First-principles data

DFT (PBEsol) predicts that CdNiO2 (#166) has a largest atomic spin magnetic moment of 1.509 μ_B.

PBE+U predicts that K2Y2V3O10 (#139) has a largest atomic spin magnetic moment of 1.010 μ_B.

PBE+U predicts that Eu5Cl2Br8 (#85) has a largest atomic spin magnetic moment of 6.740 μ_B.

DFT (r2SCAN) gives monoclinic MnSb2S4 (#12) a largest atomic spin magnetic moment of 4.391 μ_B.

DFT (r2SCAN) predicts that a 2D sheet of cobalt chloride (+3.6% biaxial strain in its plane) has a largest atomic spin magnetic moment of 2.626 μ_B, a strain energy of 16.62 meV atom⁻¹ and an average in-plane stress σ2D (+ tensile, − compressive) of 1.900 N/m.

DFT (r2SCAN) gives Ba3IrCr2O9 (#194) a largest atomic spin magnetic moment of 2.600 μ_B.

DFT (PBEsol) predicts that Na6VWO8 (#3) has a largest atomic spin magnetic moment of 0.667 μ_B.

In experiments on Cu2MnSnS4 (I-42m), the ordered moment is 4.28 μB (for Mn, at 2 K, by neutron diffraction, on a single crystal). DFT (PBEsol) gives Cu2MnSnS4 (Fmm2) a largest atomic spin magnetic moment of 4.023 μ_B.

PBE+U gives Ba4RuCrO8 (#123) a largest atomic spin magnetic moment of 2.730 μ_B.

HSEsol gives MnNiTi2O6 (#146) (+3.38% shear strain between [11-20] and [0001]) a largest atomic spin magnetic moment of 4.503 μ_B.

DFT (r2SCAN) gives Na2CoV3O10 (#6) a largest atomic spin magnetic moment of 2.810 μ_B.

In the lab, MnTe (hexagonal NiAs type, P63/mmc) at ambient pressure shows an ordered moment of 4.8 μB (for Mn, neutron diffraction). hybrid DFT (HSE06) gives manganese telluride (#119) (at 6 GPa) a largest atomic spin magnetic moment of 4.298 μ_B.

hybrid DFT (HSE06) gives chromium monosilicide (#194) (spins alternating (11-20) planes) a largest atomic spin magnetic moment of 2.442 μ_B.

DFT (r2SCAN) predicts that CsMnAuF6 (Imma) has a largest atomic spin magnetic moment of 3.420 μ_B.

DFT (PBE) predicts that YNi4In8 (#139) has a largest atomic spin magnetic moment of 0.000 μ_B.

DFT (PBEsol) gives lithium hexafluoromanganate(IV) (#136) a largest atomic spin magnetic moment of 2.378 μ_B and an energy relative to the P-3m1 phase of -30.67 meV atom⁻¹.

PBE+U predicts that CaCo2C2O7 (R32) has a largest atomic spin magnetic moment of 2.590 μ_B.

Measurements on BiFeO3 (R3c) find an ordered moment of 3.7 μB (perovskite, for Fe, neutron diffraction). DFT (PBEsol) predicts that rhombohedral bismuth ferrite has a largest atomic spin magnetic moment of 3.389 μ_B.

Measurements on PbFe0.5Nb0.5O3 (alloy, rhombohedral perovskite, R3) find an ordered moment of 2.55 μB (polycrystal, for Fe, 4.2 K, neutron diffraction). LAK predicts that Pb2FeNbO6 (#25) (spins alternating (001) planes) has a largest atomic spin magnetic moment of 4.115 μ_B.

LAK gives La2RuAlO6 (P4/mmm) (remark: doubtful) a largest atomic spin magnetic moment of 0.757 μ_B.

DFT (r2SCAN) gives LaCeLi2Sn2 (#187) (on the lattice of LaCeCu2Sn2) a largest atomic spin magnetic moment of 0.868 μ_B.

rSCAN predicts that VNbO4 (P-421m) (spins alternating (100) planes) has a largest atomic spin magnetic moment of 1.563 μ_B.

As measured, HFeO2 (Pnma) has an ordered moment of 3.64 μB (for Fe, at 65 K, by neutron diffraction, on a powder). DFT (PBE) predicts that goethite (HFeO2) has a largest atomic spin magnetic moment of 3.398 μ_B.

DFT (r2SCAN) gives RbLiMnO3 (Cmcm) a largest atomic spin magnetic moment of 2.700 μ_B.

DFT-LDA gives AuCrS2 (#166) a largest atomic spin magnetic moment of 2.709 μ_B.

Experimentally, SrRuO3 (Pnma) has an ordered moment of 1.4 μB (for Ru, neutron powder diffraction). DFT (PBE) predicts that cubic perovskite SRO has a largest atomic spin magnetic moment of 1.212 μ_B.

SCAN gives chromium(II) oxide (#131) (-1.6% biaxial strain in the (001) plane) a largest atomic spin magnetic moment of 3.331 μ_B, a strain energy of 3.919 meV atom⁻¹ and an average in-plane normal stress (+ tensile, − compressive) of -3.136 GPa.

PBE+U predicts that Li6Cr2O7 (#14) has a largest atomic spin magnetic moment of 2.080 μ_B.

DFT (PBE) gives Ta3FeAl2B (Fd-3m) a largest atomic spin magnetic moment of 0.000 μ_B.

Experiment gives unstrained NiO (rhombohedral, R-3m) an ordered moment of 2 μB (for Ni, neutron diffraction). DFT (PBEsol) gives NiO (R-3m) (+3% biaxial strain in the (11-20) plane, other dimensions held) a largest atomic spin magnetic moment of 1.301 μ_B, a strain energy of 21.85 meV atom⁻¹ and an average in-plane normal stress (+ tensile, − compressive) of 12.79 GPa.

DFT (PBE) gives Sr3Ni2Au6Sn3 (#12) a largest atomic spin magnetic moment of 0.000 μ_B.

As measured, CuCr2O4 (Fddd) has an ordered moment of 2.61 μB (for Cr, 2 K, neutron powder diffraction). HSEsol gives copper chromite (#227) a largest atomic spin magnetic moment of 2.863 μ_B.